An ultrathin sheet of Ge₂SSe (Pmc2₁) (3L) was studied in LAK (remark: doubtful), where its CBM depth below vacuum equals 3.28 eV. A (112̄0)-oriented surface of lithium gallium ditelluride (LiGaTe₂) (R3m) (film 8.7 angstroms in thickness) was studied in RPBE, where its ionization potential equals 5.08 eV. Within PBE+D3, substitutional boron on the carbon site (B_C) (site 2 of 2) in Pb₃C₂Ge (P3m1) (doped with 25% boron) is found to have a DOS near E_F (about ±0.4 eV) of 0.256 states/eV per atom. An ultrathin sheet of β-divanadium pentoxide (P2₁/m) (1L nanosheet) was studied in rev-vdW-DF2, where its ionization potential equals 9.09 eV. A neutral molybdenum-site vacancy (V_Mo) in WMoS₃Se (P3m1) (24-atom simulation cell) was studied in PBE+D3(BJ) (remark: doubtful: the moment doesn't fit the electron count, so bands are partly filled on this k-mesh), where its total spin magnetic moment of the cell equals 1.125 μB and its maximum atom-resolved spin moment equals 0.137 μB. Within r²SCAN, a neutral oxygen-site vacancy (V_O) (site 2 of 2) in GaAl₃O₆ (R3) (40-atom simulation cell) is found to have an average displacement of first-nearest-neighbor atoms away from the defect site of -0.069 angstrom and a maximum displacement of a host atom from its unrelaxed position of 0.516 angstrom. an IrNiSi₂(010) slab (Pmc2₁) (film 6.0 angstroms in thickness) was studied in GGA-PBE, where its DOS near E_F (about ±0.2 eV) equals 0.633 states/eV per atom. As measured, P3N5 (amorphous) has an optical gap of 5.1 eV (film, approximate value). Within PBE+D4, a γ-phosphorus(V) nitride(100) slab (Imm2) (film 6.5 angstroms in thickness) is found to have a calculated band gap E_g of 0.00 eV. In experiments on bulk CrSb (P63/mmc), the band gap is 0 eV (metallic, no gap). a NiAs-type chromium monoantimonide(112̄0) slab (film 5.9 angstroms in thickness) was studied in GGA-PBE, where its calculated band gap E_g equals 0.00 eV. Ge₄Te₃Se (R3m) was studied in PET-OMAD-S (machine-learned potential), where its Debye temperature from elastic wave velocities equals 227.8 K. Substitutional nitrogen on the oxygen site (N_O) (site 3 of 4) in CuGaW₂O₈ (P2) (doped with 3.12% nitrogen) was studied in GGA-PBEsol, where its calculated largest gap near E_F equals 0.760 eV and its calculated occupied-unoccupied gap equals 0.000 eV. Neutral oxygen in an interstitial position (Oᵢ) in caesium calcium hydride (CsCaH₃) (R3̄m) (-1% biaxial epitaxial strain on (111) (ordered-phase indexing), 45-atom simulation cell, elemental phases as reference) was studied in MACE-MPA-0 (machine-learned potential), where its formation energy E_f equals -4.04 eV.